{"formula": "Ti2MnCdC", "sg": "I4/mmm, tetragonal", "case": "lattice fixed to that of Sc2MnCdC", "xc": "DFT-LDA", "average DOS within approximately ±0.4 eV of the Fermi level [states/eV per atom]": 1.129, "largest local magnetic moment (spin contribution) [μ_B]": 2.149}
{"formula": "iron platinum", "sg": "R-3m, rhombohedral", "measured": "FePt (P4/mmm): volume = 13.80 Å³/atom (diffraction)", "xc": "r2SCAN meta-GGA", "average volume per atom [Å^3/atom]": 14.0}
{"formula": "Y4CoCuS2", "sg": "Amm2, orthorhombic", "case": "-1.5% isotropic strain within the (001) plane", "xc": "SevenNet-0 (machine-learned potential)", "average volume per atom [Å^3/atom]": 20.8}
{"formula": "NaGaTe2", "sg": "P-4m2", "case": "on the lattice of AgGaTe2", "xc": "WC", "calculated bandgap energy [eV]": 0.46}
{"formula": "Mg2GaAl2", "sg": "P2/m, monoclinic", "xc": "DFT (PBEsol)", "average DOS within approximately ±0.2 eV of the Fermi level [states/eV per atom]": 0.370}
{"formula": "Ag2HgSnS2Se2", "sg": "Cm", "xc": "r²SCAN+D3(BJ)", "remark": "doubtful: it includes the strain energy of another functional's geometry", "energy difference ΔE with respect to the Fmm2 ordered configuration [meV/atom]": -0.967}
{"formula": "scheelite-type calcium selenate", "case": "lattice fixed to that of CaMoO4", "xc": "r2SCAN meta-GGA", "remark": "doubtful", "hole effective mass (harmonic mean over directions) [m0]": 6.368}
{"formula": "Ti4B2SnPb", "sg": "P2/m, monoclinic", "case": "lattice fixed to that of Ti4C2SnPb", "xc": "MS0", "average DOS within approximately ±0.2 eV of the Fermi level [states/eV per atom]": 0.304}
{"formula": "Zr4PtCu", "sg": "I422", "case": "-2% biaxial strain in the (100) plane", "xc": "HSE06 hybrid DFT", "calculated bandgap energy [eV]": 0.00}
{"formula": "HfCrN", "sg": "P4/nmm, tetragonal", "case": "ε_[001] = -1%, uniaxial", "xc": "r2SCAN meta-GGA", "⟨ε⊥⟩ [%]": 0.213}
{"formula": "C4O6", "sg": "P2_1/c, monoclinic", "xc": "rVV10", "CBM effective mass [m0]": 0.74}
{"formula": "Sr3Fe2O4I2", "sg": "I4/mmm, tetragonal", "xc": "r²SCAN+rVV10", "average DOS within approximately ±0.4 eV of the Fermi level [states/eV per atom]": 0.232, "near-EF spin polarization [%]": -71.06, "largest local magnetic moment (spin contribution) [μ_B]": 3.497}
{"formula": "HfNbSi4C6", "sg": "Cm, monoclinic", "xc": "HSE06 hybrid DFT", "remark": "doubtful: it includes the strain energy of another functional's geometry", "E_form [eV atom⁻¹]": -0.01}
{"formula": "K2HfBr5I", "sg": "I4mm, tetragonal", "xc": "DFT-LDA", "remark": "doubtful", "CBM effective mass [m0]": 1.04}
{"formula": "SrMgO4", "sg": "C2", "case": "+1% biaxial strain in the (100) plane", "xc": "TASK", "onset of the high-absorption region (α ≥ 10/μm) [eV]": 5.068, "reflectivity R(λ = 589 nm) [%]": 6.214, "index of refraction at 589 nm": 1.664, "absorption index k at 589 nm": 0.000, "index of refraction at 193 nm": 1.653, "absorption index k at 193 nm": 0.119}
{"formula": "MgIrCuZn", "sg": "Pmmm, orthorhombic", "xc": "AM05", "remark": "doubtful: it includes the strain energy of another functional's geometry", "E_form [eV atom⁻¹]": -0.19}
{"formula": "C5H10N2NiO8", "sg": "P-1, triclinic", "measured": "volume = 9.37 Å³/atom (200 K, diffraction)", "xc": "DFT-LDA", "average volume per atom [Å^3/atom]": 8.5}
{"formula": "Sc3Ga2Al3P8", "sg": "Cmm2", "case": "+1.6% biaxial strain in the (001) plane", "xc": "DFT (PBEsol)", "average volume per atom [Å^3/atom]": 22.5}
{"formula": "MgCd2Y3Au2Ag", "sg": "Ama2, orthorhombic", "xc": "DFT (PBEsol)", "average DOS within approximately ±0.4 eV of the Fermi level [states/eV per atom]": 0.670, "energy difference ΔE with respect to the Amm2 arrangement having 67% dissimilar-atom pairs [meV/atom]": 2.735}
{"formula": "Co6NiTa2Si2", "sg": "P3m1, trigonal", "xc": "SevenNet-l3i5 (machine-learned potential)", "E_form [eV atom⁻¹]": -0.32}
{"formula": "Co2Pd6Ni", "sg": "Fmmm, orthorhombic", "xc": "DFT (PBEsol)", "average volume per atom [Å^3/atom]": 13.3}
{"formula": "Sc4As2Se3", "sg": "C2/m, monoclinic", "case": "ε_[010] = +3%, uniaxial", "xc": "SG4", "strain energy Es [meV/atom]": 5.444, "uniaxial stress (+ tensile, − compressive) [GPa]": 2.675}
{"formula": "CaNiBr6", "sg": "R-3", "xc": "DFT-LDA", "calculated bandgap energy [eV]": 0.28}
{"formula": "Cs3Cl2Br", "sg": "P-3m1, trigonal", "xc": "PBEsol+D3", "average volume per atom [Å^3/atom]": 42.5}
{"formula": "Ru2Ta2C3", "sg": "C2/m, monoclinic", "xc": "DFT (PBEsol)", "bulk modulus [GPa]": 258}
{"formula": "AgAlSiTe4", "sg": "I-4, tetragonal", "case": "+2.4% strain along [001], no Poisson relaxation", "xc": "LAK", "CBM effective mass [m0]": 0.60}
{"formula": "alpha-boric oxide", "sg": "P3_121, trigonal", "case": "+3% strain along [0001], no Poisson relaxation", "measured": "unstrained B2O3 (α, hexagonal, P3121): band gap = 9.0 eV", "xc": "HSE06@PBE", "calculated bandgap energy [eV]": 8.46}
{"formula": "ordered Ta0.25Nb0.75N", "sg": "Cm, monoclinic", "xc": "MACE-MPA-0 (machine-learned potential)", "remark": "without LO-TO splitting", "highest Γ-point phonon frequency [cm⁻¹]": 548}
{"formula": "Na2Li2RhO4", "sg": "C2/m", "xc": "PET-OMat-S (machine-learned potential)", "G_VRH [GPa]": 48.71, "Young's modulus E in the Hill approximation [GPa]": 119.2, "isotropic Poisson ratio (VRH)": 0.223, "polycrystalline longitudinal elastic wave velocity vl [km s⁻¹]": 6.106, "vt (polycrystal) [km s⁻¹]": 3.646, "ΘD (elastic) [K]": 533.5}
{"formula": "CoCu3", "sg": "P4/nmm, tetragonal", "xc": "SevenNet-0 (machine-learned potential)", "lowest zone-center optical phonon frequency (negative if imaginary) [cm⁻¹]": 53.77}
{"formula": "SbAs5S3Se6", "sg": "Cm, monoclinic", "case": "ε_[100] = -1.5%, uniaxial", "xc": "rev-vdW-DF2", "remark": "doubtful: the gap is so narrow that the bands may be inverted", "CBM effective mass [m0]": 0.12}
{"formula": "ZrNbFe2P2", "sg": "Pmn21", "case": "+4.5% shear strain between [001] and [010]", "xc": "HSE06 hybrid DFT", "remark": "doubtful: the average over energy may be far from the value at the Fermi level itself, and can even change the other way", "average DOS within approximately ±0.4 eV of the Fermi level [states/eV per atom]": 0.383}